Formula & Symmetry & Functional & Cell volume per atom [Å3/atom] & measured \\
\hline
Pr3NbO4Br6 & P63/m & r2SCAN+rVV10 & 22 & - \\
NbLiN$_2$ & Pnma & r2SCAN+rVV10 & 12 & - \\
Sn$_4$ZnCa$_{23}$O$_{32}$ & Cmmm & r2SCANh & 14 & - \\
Au$_2$HgGeTe$_3$S & Cm & r2SCAN+rVV10 & 28 & - \\
W$_7$Ti$_8$Tl$_8$SeO$_{40}$F$_8$ & C2 & r2SCANh & 15 & - \\
Zr$_2$LaN$_2$ & Immm & r²SCAN & 17 & - \\
D023-Ga$_3$Zr & I4/mmm & r²SCAN & 17 & - \\
Ti$_3$Hf$_2$C$_4$ & C2/m & r²SCAN & 12 & - \\
In$_8$Cu$_7$AgS$_{16}$ & I$\bar{4}$ & r2SCANh & 22 & - \\
Ge2ON2 & Cmc21 & HSE06 & 14 & volume 13.68 Å³/atom (diffraction) \\
PbDy2Te & I41/amd, tetragonal & r2SCAN+rVV10 & 30 & - \\
Mn2NbS6 & C2/m & r2SCAN+rVV10 & 19 & - \\
NbTiAs & Pnma & r²SCAN & 17 & - \\
Ga$_2$Ti & I4$_1$/amd & LDA & 15 & - \\
NiSc & Pm$\bar{3}$m & r2SCAN+rVV10 & 15 & volume 15.94 Å³/atom (diffraction) \\
BaAl2Ge2 & Pnma & r²SCAN & 24 & volume 23.98 Å³/atom (diffraction) \\